[HSE06@PBE] Ba2In2O5 [Pmm2]: computed minimum direct energy gap = 2.942 eV; vs experiment: Ba2In2O5 (Ima2): optical gap 2.94 eV (at an unstated temperature, by diffuse reflectance spectroscopy, on a polycrystal)
[GW (G0W0@PBE)] c-BN, 3 GPa: computed minimum direct energy gap = 11.09 eV; vs experiment: BN (hexagonal (layered), P63/mmc): smallest direct gap 6.42 eV (film, 300 K, photocurrent excitation spectroscopy)
[r²SCAN] YSc4InN6 [Amm2], (001) biaxial strain, ε = -2.4%: computed minimum direct energy gap = 1.437 eV
[PBE] SnGe3O8 [Cmmm], in the unit cell of SnSi3O8: computed minimum direct energy gap = 2.934 eV
[HSE06@PBE] Na2Zn2SiSe [P4mm], (001) biaxial strain, ε = +3%: computed minimum direct energy gap = 0.985 eV
[GW (G0W0@PBEsol)] cubic ZrO2 [Fm-3m]: computed minimum direct energy gap = 5.183 eV; vs experiment: ZrO2 (monoclinic, P21/c): smallest direct gap 5.3 eV (electron energy loss spectroscopy)
[r2SCAN+SOC] Zr3HfO8 [P4/mmm], 3 GPa: computed minimum direct energy gap = 3.953 eV
[GW (G0W0@PBE)] δ-HAlO2 [Pmn2_1], 10 GPa: computed minimum direct energy gap = 9.105 eV
[mBJ] HfO2 [P4_2/nmc], +2% [001] uniaxial strain, lateral dimensions fixed: computed minimum direct energy gap = 6.470 eV; vs experiment: unstrained HfO2 (monoclinic, P21/c): smallest direct gap 5.61 eV (powder, 300 K, diffuse reflectance)
[GW (G0W0@PBE)] Tl3AsSe2S [Cm]: computed minimum direct energy gap = 1.469 eV
[TASK] K2TaNbO6 [P4/mmm], (001) biaxial strain, ε = -1%: computed minimum direct energy gap = 2.890 eV
[HSE06@PBE] LaBiAl2O6 [P4_2/mcm], -3% equibiaxial strain in (001), other strain components zero: computed minimum direct energy gap = 4.416 eV
[HSE06@PBE] zinc-blende AlAs [F-43m], +1.5% uniaxial strain along [111], other dimensions held: computed minimum direct energy gap = 2.590 eV; vs experiment: unstrained AlAs (zincblende, F-43m): smallest direct gap 3.03 eV (300 K, excitonic gap, high impurity content, photoluminescence)
[PBE0] SnGeO4 [F-43m]: computed minimum direct energy gap = 4.439 eV
[PBE] InS, freestanding sheet: computed minimum direct energy gap = 1.760 eV
[LAK] Mg2SnSiO6 [R3]: computed minimum direct energy gap = 4.733 eV
[PBE] Y3NTe3 [P-62m]: computed minimum direct energy gap = 0.513 eV
[HSE06] AlCl3 [C2/m], (001) biaxial strain, ε = -1%: computed minimum direct energy gap = 6.655 eV
[HSE06] AsI3 [P-31m]: computed minimum direct energy gap = 2.598 eV
[HSE06@PBE] zinc-blende ZnS [F-43m], +1.5% uniaxial strain along [111], other dimensions held: computed minimum direct energy gap = 3.288 eV; vs experiment: unstrained ZnS (sphalerite, F-43m): band gap 3.6 eV
[HSE06] CdMgCl4, freestanding sheet, strained +1.6% along both in-plane axes: computed minimum direct energy gap = 5.581 eV
[LAK] MgSiN2 [R3m]: computed minimum direct energy gap = 2.423 eV; vs experiment: MgSiN2 (Pna21): smallest direct gap 6.35 eV (film, optical transmittance)
[PBE0] GaAlPSb [Pmm2], +2% biaxial strain in the (010) plane, other dimensions held (remark: doubtful: the step to a band edge, which was taken from another method's bands, may not hold here): computed minimum direct energy gap = 1.595 eV
[HSE06@PBE] YLuO3 [P3m1], -1% biaxial strain in the (11-20) plane: computed minimum direct energy gap = 6.015 eV